First-principles data

ordered Mg₀.₂₅Zn₀.₇₅S (space group #215) was studied in r2SCAN+rVV10, where its bulk modulus equals 75 GPa.
Within r²SCAN, Sr₂₁La₆O₂₆ (space group #1) is found to have a shear modulus of 58 GPa and a Young's modulus of 144 GPa.
Ir₉Si₅ (space group #164) was studied in r²SCAN, where its bulk modulus equals 272 GPa.
Within HSEsol, orthorhombic Cu₈GeS₆ is found to have a volume of 16 Å³ per atom. When it is measured, the volume is 16.15 Å³/atom (293 K, diffraction).
TaVCS₂ (space group #62) was studied in r²SCAN, where its calculated band gap equals 0.0 eV.
TiIn2 (space group P6/mmm) was studied in optB86b-vdW, where its largest atomic moment equals 0.77 μB, its magnetisation equals 0.18 T, its size of the spin polarisation at Fermi level equals 43 % and its lead of parallel spins over the best other order equals 29 meV per magnetic atom.
ordered Ga₀.₅Al₀.₅As (space group #156) was studied in r2SCAN+rVV10, where its density equals 4.52 g/cm³, its energy above competing phases equals 12 meV/atom and its cohesive energy equals 3.74 eV/atom.
SrPbLa₂Ga₂O₈ (space group #4) (temperature: 300) was studied in Boltzmann equation in the hybrid HSE06, where its mean lattice thermal conductivity at 300 K by the Boltzmann equation in HSE06 equals 1.13 W/(m K), its lattice thermal conductivity in its worst direction at 300 K by the Boltzmann equation in HSE06 equals 1.10 W/(m K), its ratio of the best direction's lattice thermal conductivity to the worst's at 300 K by the Boltzmann equation in HSE06 equals 1.06, its mean width of the phonons, as a share of their frequency, in HSE06 at 300 K equals 5.4 % and its share of the lattice thermal conductivity that is tunnelling between modes at 300 K by the Boltzmann equation in HSE06 equals 43.15 %.
CsRbAgCuO₂ (space group #123) (temperature: 300) was studied in Boltzmann equation in PET-MAD, on a structure that the potential relaxed and DFT didn't, where its mean lattice thermal conductivity at 300 K by the Boltzmann equation in a learned potential equals 0.75 W/(m K), its lattice thermal conductivity in its best direction at 300 K by the Boltzmann equation in a learned potential equals 0.82 W/(m K), its lattice thermal conductivity in its worst direction at 300 K by the Boltzmann equation in a learned potential equals 0.71 W/(m K), its ratio of the best direction's lattice thermal conductivity to the worst's at 300 K by the Boltzmann equation in a learned potential equals 1.15, its mean lattice thermal conductivity with one isotope of each element at 300 K by the Boltzmann equation in a learned potential equals 0.75 W/(m K) and its mean width of the phonons, as a share of their frequency, at 300 K by the Boltzmann equation in a learned potential equals 5.70 %.
the Zr₅CoSb₃ (213̄0) surface (space group #193) (NM calculation) was studied in GGA-PBEsol, where its work function equals 4.1 eV.
Within r2SCAN+rVV10, the (331) surface of Cd3BeSe4 (space group P-43m) is found to have a surface energy of 0.6 J/m².
Within r²SCAN, the (100) surface of TaNbFeOsSb2 (space group Pmm2) (no spin) (remark: may be polar) is found to have a surface energy of 2.1 J/m².
Ti₃Ru₅B₂ (space group #127) was studied in r²SCAN, where its energy of formation equals -0.7 eV per atom.
Hf₄GaSnC₂ (space group #187) (spin-orbit: if heavy) was studied in the Boltzmann equation for a metal (on r2SCAN's electron-phonon coupling, with PBEsol's spin-orbit correction), where its phonon-limited resistivity at 300 K in r2SCAN, with any correction for spin-orbit coupling equals 17.67 μΩ cm, its phonon-limited resistivity at 300 K along the best direction in r2SCAN, with any correction for spin-orbit coupling equals 14.42 μΩ cm, its ratio of the highest to the lowest resistivity by direction in r2SCAN, with any correction for spin-orbit coupling equals 2.23, its mean free path of electrons at 300 K in r2SCAN, with any correction for spin-orbit coupling equals 11.5 nm, its Drude lifetime of the electrons at 300 K in r2SCAN, with any correction for spin-orbit coupling equals 15.6 fs and its resistivity at 300 K of a square wire 8 nm wide in r2SCAN, with any correction for spin-orbit coupling equals 27.6 μΩ cm.
Within r²SCAN, InSnS₂ (space group #123) is found to have an energy of formation of -0.5 eV per atom.
Within r2SCAN+rVV10, the TaOF₂ (110) surface (space group #123) is found to have a surface energy of 0.2 J/m².
Within r2SCAN+rVV10, the Sn₂Sb (100) surface (space group #141) is found to have a surface energy of 0.5 J/m².
Within r²SCAN, the Sc₄GaO (010) surface (space group #63) (remark: perhaps lowered by a distortion) is found to have a surface energy of 1.5 J/m².
Within HSE06, on the structure from r2SCAN, CaOs₂O₆ (space group #162) is found to have an electronic permittivity of 5.81.
CuBe₂BS₄ (space group #31) was studied in r²SCAN, where its electronic permittivity equals 6.13, its lowest optical vibration at Γ equals 99 cm⁻¹, its highest vibration at Γ, with the longitudinal shift equals 713 cm⁻¹ and its mean frequency of the polar vibrations equals 554 cm⁻¹.
Within r²SCAN, AlGe₂ (space group #51) is found to have an energy of formation of 0.1 eV per atom.
Within r2SCAN+U, VO₂F (space group #63) is found to have a static permittivity of 49.
Within r2SCAN+rVV10, TlSbAsO₆ (space group #149) is found to have a density of 7.03 g/cm³, an energy above competing phases of 60 meV/atom, a cohesive energy of 4.12 eV/atom and a states at Fermi level of 0.24 per eV per atom.
Ta₃As₂Se (space group #189) was studied in r2SCAN+rVV10, where its bulk modulus equals 185 GPa.